DFT results

r²SCAN+rVV10 run on MnCo3Pt2Ni2 intermetallic (space group #115), 16 GPa finished: magnetization M = 1.4 Bohr magnetons per atom
r²SCAN+rVV10 run on V3Ni2 intermetallic (space group #15) finished: formation energy = 0.0 eV/atom
r²SCAN+rVV10 run on titanium tungsten molybdenum selenide (TiWMoSe6) (space group #156) finished: elastic stiffness constant C44 = 12.76 GPa, Poisson's ratio (Voigt–Reuss–Hill average) = 0.238
DFT-HSE06 run on SmAgAuGa2 (space group P4/nmm) finished: theoretical band-gap energy = 0.0 eV
MACE-MPA-0 (machine-learned potential) run on MnPd2Co3 intermetallic (space group #12) (remark: without LO-TO splitting) finished: highest phonon wavenumber at q = 0 (without LO–TO splitting) = 216 cm-1
DFT-PBEsol run on magnesium cadmium mercury sulfide (MgCdHg2S4) (space group #25) (remark: doubtful) finished: ε(0) = 15
DFT-PBEsol run on niobium molybdenum silicide (Nb5MoSi2) (space group #115) finished: density ρ = 8.083 g cm⁻³, average distance from each atom to its closest neighbor = 2.571 Å, unit cell dimension a = 5.019 Å, c-axis lattice parameter = 5.028 Å, average nearest-neighbor distance at the 14-coordinate Nb site = 2.919 Å
DFT-PBEsol run on Ag2CuIn intermetallic (space group #156) finished: wavenumber of the lowest-lying optical phonon at the Brillouin zone centre (negative if imaginary) = 54.80 cm-1
PBEsol+DMFT run on lanthanum copper oxide (La2Cu2O5) (space group #55), under biaxial strain of +1.2% in the (001) plane finished: long-time d-shell moment in the paramagnet (maximum over sites) = 0.779 Bohr magnetons, maximum short-time (τ = 0) d-shell moment = 0.920 Bohr magnetons
DFT-PBEsol run on ScNaSnS4 (space group Imma) finished: wavenumber of the lowest-lying optical phonon at the Brillouin zone centre (negative if imaginary) = 53.05 cm-1
rev-vdW-DF2 run on ordered Hf0.75Ti0.25Se2 (space group #166), fixed Hf3TiS8 cell finished: DOS within ~0.4 eV of E_F = 0.215 states/eV per atom, modulus of rigidity (Hill average) = 25.94 GPa, Hill-averaged Young's modulus = 69.01 GPa, elastic stiffness constant C11 = 135.9 GPa, elastic stiffness constant C12 = 41.24 GPa, elastic stiffness constant C13 = 39.41 GPa
PET-MAD-S 1.6+D3(BJ) (machine-learned potential) run on sodium magnesium titanium sulfide (Na2MgTiS4) (space group #121) finished: cell volume per atom = 20 Å^3/atom
r²SCAN+D3(BJ) run on bismuthinite (bismuth sulfide) (space group #62) finished: average electron effective mass = 0.49 m_0; vs observed: electron mass = 0.76 m_e (polycrystal, 3.4e+19 carriers per cm³, 295 K)
Stillinger-Weber (force field) run on ordered Cd0.25Hg0.75Te (space group #38) finished: cell volume per atom = 34 Å^3/atom
v2-sregTM run on ScIrCo2 (space group P4/mmm), on the lattice of ScIrRh2 finished: magnetization M = 0.9 Bohr magnetons per atom
DFT-PBEsol run on TaAu8 intermetallic (space group #139) finished: cell volume per atom = 17 Å^3/atom
HSE06+D3 run on C20H18 (space group #5), under biaxial strain of +1.2% in the (001) plane finished: cell volume per atom = 9 Å^3/atom; vs observed: unstrained C20H18 (C2): volume = 9.16 Å³/atom (130 K, diffraction)
MS-PBEl run on La2LuNiAl3Ge2 (space group #38) finished: DOS within ~0.2 eV of E_F = 0.475 states/eV per atom
GFN1-xTB (tight binding) run on Pb4CdSe5 (space group I4/mmm) finished: wavenumber of the lowest-lying optical phonon at the Brillouin zone centre (negative if imaginary) = 21.95 cm-1
DFT-r2SCAN run on Nb4P5 (space group I4/m), -0.5% biaxial strain in the (001) plane finished: cell volume per atom = 17 Å^3/atom
DFT-r2SCAN run on LaYSi2O7 (space group #12), C2 ordered phase, 67% dissimilar pairs finished: formation energy = -3.5 eV/atom
DFT-r2SCAN run on Ac2Y4O8IBr (space group #139), fixed Ac2La4O8IBr cell finished: theoretical min. direct gap = 2.845 eV
SevenNet-l3i5 (machine-learned potential) run on rubidium tantalum bromide (Rb2TaBr6) (space group #225) finished: formation energy = -1.4 eV/atom
evGW0@r²SCAN run on strontium gold oxide (SrAu2O2) (space group #141) finished: theoretical band-gap energy = 2.3 eV
SCAN+rVV10 run on lanthanum tin tantalum oxide (LaSn2TaO6) (space group #225) finished: average electron effective mass = 0.28 m_0
r²SCAN+D3(BJ) run on In6Te2Se3S (space group #156) finished: formation energy = -0.6 eV/atom
TASK run on Ti5WMn4 intermetallic (space group #123), 4 GPa finished: DOS within ~0.2 eV of E_F = 1.030 states/eV per atom
PBEsol+U run on copper zinc germanium selenide (Cu2ZnGeSe4) (space group #39) finished: theoretical band-gap energy = 0.2 eV; vs observed: Cu2ZnGeSe4 (phase not stated): band gap = 1.63 eV (direct)
DFT-r2SCAN run on potassium magnesium bismuth iodide (KMgBiI6) (space group #149) finished: average electron effective mass = 1.05 m_0
PET-MAD-S 1.6 (machine-learned potential) run on ScZr2Cu3Al3 (space group Amm2) finished: modulus of rigidity (Hill average) = 64.54 GPa, Hill-averaged Young's modulus = 161.9 GPa, Poisson's ratio (Voigt–Reuss–Hill average) = 0.255, polycrystalline longitudinal sound velocity = 5.927 km s⁻¹, v_t (polycrystal) = 3.402 km s⁻¹, θ_D^el = 441.8 K
PET-OMAD-S (machine-learned potential) run on titanium indium silicide (Ti2InSi) (space group #123) finished: wavenumber of the lowest-lying optical phonon at the Brillouin zone centre (negative if imaginary) = 107.9 cm-1
DFT-r2SCAN run on platinum(II) sulfide (PtS) (space group #84), strained +2.25% in shear between [100] and [001] finished: average electron effective mass = 0.72 m_0